First-principles data

Task: estimate the SevenNet-0 (machine-learned potential) result for orthorhombic TaSi2 (tantalum disilicide) (Fddd) (+4.5% shear strain between [100] and [001]) (remark: without LO-TO splitting).
Answer: highest Γ-point phonon frequency 334 1/cm

Q: What does DD-RSH-CAM give for 8H-silicon carbide (at 2.5 GPa)?
A: The calculated minimum vertical band gap is 4.122 eV.
As measured, SiC (3C, F-43m) at ambient pressure has a smallest direct gap of 5.8 eV (X5v-X1c critical point transition, assigned with band calculation, reflectivity).

Task: estimate the PBEsol result for orthorhombic In2Ga4PAs5 (Pmm2) (-2.4% uniaxial strain along [001]).
Answer: lowest optical-branch frequency at the BZ center (negative for an imaginary mode) 48.01 1/cm

Q: What does PET-OMat-S (machine-learned potential) give for half-Heusler DyPtBi?
A: The average volume per atom is 26 Å³ per atom.

Q: What does r2SCAN give for orthorhombic LuMoN3 (Cmcm) (on the lattice of BiMoN3) (remark: without LO-TO splitting)?
A: The highest Γ-point phonon frequency is 881 1/cm.

Task: estimate the LDA result for rhombohedral ZrSn3S7Se (R3m) (on the lattice of TiSn3S7Se).
Answer: calculated minimum vertical band gap 0.326 eV

Task: estimate the MACE-MPA-0 (machine-learned potential) result for tetragonal ordered Hf0.5Zr0.5Cu (P4mm).
Answer: lowest optical-branch frequency at the BZ center (negative for an imaginary mode) 103.1 1/cm

Task: estimate the SevenNet-l3i5 (machine-learned potential) result for trigonal MgLaCu2Ge2 (P-3m1).
Answer: second-order elastic constant C44 30.41 GPa, Poisson's ratio (Voigt–Reuss–Hill average) 0.337, aggregate compressional wave velocity VP 4.281 km s⁻¹, polycrystalline transverse sound velocity 2.123 km s⁻¹ and Debye characteristic temperature from elastic data 268.1 K

Q: What does PBEsol give for orthorhombic Cr2NiAu3Pd2 (Fmmm)?
A: The near-Fermi-level density of states (DOS, window half-width ≈ 0.4 eV) is 0.859 states/eV per atom, the degree of spin polarisation around EF is 80.42 %, the Hill shear modulus is 69.11 GPa, the Hill Young's modulus EH is 183.5 GPa, the highest Gamma-point phonon wavenumber of the calculated cell is 233.0 1/cm and the largest atomic spin magnetic moment is 3.334 μB.

Q: What does MACE-MPA-0 (machine-learned potential) give for orthorhombic Co2Al2GaSi (Imma)?
A: The lowest optical-branch frequency at the BZ center (negative for an imaginary mode) is 125.7 1/cm.

Q: What does r2SCAN give for rhombohedral Pb2CdSnTe4 (R3m) (+1% uniaxial strain along [0001]) (remark: doubtful: the cell may not be fully relaxed)?
A: The calculated minimum vertical band gap is 0.886 eV.

Task: estimate the r2SCAN0 result for monoclinic NaY2AgSe4 (P2/m) (-1% uniaxial strain along [010]).
Answer: average volume per atom 25 Å³ per atom

Q: What does PBEsol give for HfAu5Al (P4/mmm)?
A: The near-Fermi-level density of states (DOS, window half-width ≈ 0.2 eV) is 0.483 states/eV per atom, the Hill shear modulus is 28.88 GPa, the Hill Young's modulus EH is 81.36 GPa, the second-order elastic constant C11 is 177.3 GPa, the second-order elastic constant C12 is 130.3 GPa and the second-order elastic constant C13 is 133.2 GPa.

Task: estimate the PBEsol result for monoclinic ordered Cd0.25Zn0.75Se0.5Te0.5 (Pm) (-2.4% biaxial strain in the (010) plane).
Answer: energy relative to the unstrained structure 9.282 meV/atom and half-trace of the in-plane stress tensor (compression negative) -2.344 GPa

Q: What does PBEsol+SOC give for tetragonal RuTiAl (I4mm) (+2.25% shear strain between [110] and [001])?
A: The near-Fermi-level density of states (DOS, window half-width ≈ 0.2 eV) is 0.939 states/eV per atom, the largest atomic spin magnetic moment is 0.440 μB and the largest orbital moment magnitude on any atom is 0.004 μB.

Q: What does rVV10 give for trigonal Hf3PtS3Se5 (P3m1)?
A: The lowest optical-branch frequency at the BZ center (negative for an imaginary mode) is 16.55 1/cm.

Q: What does HSE03 give for L11 PtCu?
A: The calculated band gap is 0.0 eV.

Task: estimate the LDA result for BeCdHgTe3 (Cm) (remark: doubtful: it includes the strain energy of another functional's geometry).
Answer: ΔEf -0.3 eV atom⁻¹

Q: What does PBEsol give for orthorhombic La2SeO5 (Aem2) (at 8 GPa) (remark: without LO-TO splitting)?
A: The highest Γ-point phonon frequency is 811 1/cm.

Task: estimate the AM05 result for stannite Cu2CdGeTe4 (remark: doubtful: it includes the strain energy of another functional's geometry).
Answer: ΔEf 0.0 eV atom⁻¹

Task: estimate the r2SCAN+rVV10 result for tetragonal NiZnAl4 (I41/amd).
Answer: average volume per atom 16 Å³ per atom

Q: What does PBEsol give for cubic Li2O (lithium oxide) (Fm-3m)?
A: The average volume per atom is 8 Å³ per atom.
Experimentally, Li2O (Fm-3m) has a volume of 8.26 Å³/atom (diffraction).

Task: estimate the MACE-MPA-0 (machine-learned potential) result for orthorhombic RuRhAl (Cmcm) (on the lattice of RuCoAl).
Answer: lowest optical-branch frequency at the BZ center (negative for an imaginary mode) -124.5 1/cm

Task: estimate the r2SCAN result for triclinic TiNi2Al9 (P-1) (remark: doubtful: the cell and its end members may not have kept one structure).
Answer: energy relative to the composition-weighted average of NiAl3 and TiAl3 in their C2/m forms 59.45 meV/atom

Q: What does PET-OMAD-S (machine-learned potential) give for InGaS2 (I4/mcm)?
A: The Hill shear modulus is 25.15 GPa, the Hill Young's modulus EH is 61.43 GPa, the second-order elastic constant C11 is 69.60 GPa, the second-order elastic constant C12 is 25.51 GPa, the second-order elastic constant C13 is 7.81 GPa and the second-order elastic constant C33 is 111.3 GPa.

Q: What does LDA give for cubic ScZrRhCu (F-43m) (at 12 GPa)?
A: The average volume per atom is 15 Å³ per atom.

Task: estimate the PET-OMAD-S (machine-learned potential) result for tetragonal Na2CsNbO4 (I-42m) (-2% biaxial strain in the (001) plane).
Answer: lowest optical-branch frequency at the BZ center (negative for an imaginary mode) 83.94 1/cm

Task: estimate the r2SCAN result for tetragonal ordered Cs0.5K0.25Rb0.25CaSb (I4mm) (-1% uniaxial strain along [100]).
Answer: static dielectric constant ε0 11

Q: What does HSE06 give for monoclinic Ag3PdNi (P2/m) (at 4 GPa)?
A: The net magnetic moment μ is 0.2 Bohr magnetons per atom.

Q: What does PET-OMat-S (machine-learned potential) give for cubic Ni3AgN (Pm-3m) (-1.5% biaxial strain in the (001) plane)?
A: The lowest optical-branch frequency at the BZ center (negative for an imaginary mode) is 128.1 1/cm.

Q: What does MACE-MPA-0 (machine-learned potential) give for trigonal Hf2CN4 (P-3m1)?
A: The average volume per atom is 12 Å³ per atom.

Task: estimate the HISS result for wolframite-type scandium niobate (+1% uniaxial strain along [001]).
Answer: calculated band gap 6.1 eV
Measurements on unstrained ScNbO4 (monoclinic wolframite-type, P2/c) find a band gap of 4.8 eV (powder, UV-vis diffuse reflectance).